DFT results

With PBEsol, we obtain for neutral V_Br (3-fold site) in Cs2ThBr5I in I4mm (36-atom cell) a total spin magnetic moment of the cell of 1 Bohr magnetons and a max. atomic spin moment m_s of 0.308 Bohr magnetons.
In the lab, Ag6GeSO8 (I41/amd) shows a volume of 14.42 Å³/atom (diffraction). Calculations on Ag6GeSO8 in I4_1/amd with r²SCAN yield a volume of 13.9 Å3/atom.
With r²SCAN, we obtain for Br_Te (site 4 of 4) in a sheet of ZrTiSe2Te2 (1 in 12) (remark: doubtful) a density of states within about 0.4 eV of the Fermi energy of 0.447 states/eV per atom.
Calculations on RbNaCdO2 in C2/c with AM05 yield a hole effective mass (harmonic mean over directions) of 1.216 m_0.